Formula; Space group; System; experiment; Theory; Remark; Volume [Å³/atom]
SnK2SeTe; P21/m; +0.75% uniaxial strain along [010]; -; HSE06; -; 40
BeZn3Se2Te2; Pmm2; -; -; PBEsol; -; 24
La2Ni4P3; I-4m2; -; -; HISS+SOC; -; 16
β-O; R-3m; -2% biaxial strain in the (0001) plane; -; HSE06+D3; doubtful: two programs disagree under rVV10; 18
Zn4Pd3CuBa2; C222; -1% uniaxial strain along [100]; -; r2SCAN; -; 21
Hf3Al; Pm-3n; -; -; HSE06; -; 21
PtTa2; I4/mcm; -; -; rVV10; -; 18
NaHg2GaS4; I-42m; +1.5% biaxial strain in the (001) plane; -; SOGGA; -; 24
Ag3Co3W2; Amm2; at 5 GPa; -; PBEsol; -; 14
rock-salt SnTe; Fm-3m; -; volume = 31.55 Å³/atom (diffraction); OFR2; -; 31
Ga2In2P3As; Cmm2; P1 order; -; PBEsol; -; 23
ordered Sn0.375Ge0.3125Si0.3125; P3m1; -1% biaxial strain in the (0001) plane; -; SOGGA; -; 25
TiKRbCl6; I-4; -; -; LAK; -; 26
ZrSrTeO6; P312; at 3 GPa; -; PBEsol; -; 14
ordered SnS0.2Se0.8; C2/m; at 1.5 GPa; -; PBEsol; -; 25
TlSe-type In0.5Ga0.5Se; -; +3.6% biaxial strain in the (001) plane; -; HSEsol+SOC; -; 26